Zn3S2Te (I-4m2) / r2SCAN+D3(BJ) / compression modulus: 69 GPa
ordered Sn0.75Si0.25C (P-43m), +1.5% biaxial strain in the (001) plane / DFT (PBE) / volume: 14.9 A^3/atom
Ga3AsSb2 (I-4m2), on the lattice of In3AsSb2 / PBEsol+D3(BJ) / lowest ω_opt(Γ) (< 0 if imaginary): 57.24 cm⁻¹
tungsten phosphide (P63mc) / DFT (PBEsol) / volume: 15.8 A^3/atom; vs experiment: WP (Pnma): volume = 14.39 Å³/atom (diffraction)
LiSr2InSb2 (Pmn21) / DFT (PBEsol) (remark: doubtful) / density of electronic states g(E) within roughly 0.4 eV on either side of the Fermi level: 0.300 states/eV per atom
Sn3SiO8 (Pmmm) / BLYP / hole eff. mass (directional harmonic avg.): 1.853 m_e
hexagonal molybdenum phosphide, +0.8% uniaxial strain along [0001] / optB88-vdW / volume: 14.9 A^3/atom; vs experiment: unstrained MoP (P-6m2): volume = 14.35 Å³/atom (diffraction)
PdAu (Imm2) / DFT (r2SCAN) / volume: 16.2 A^3/atom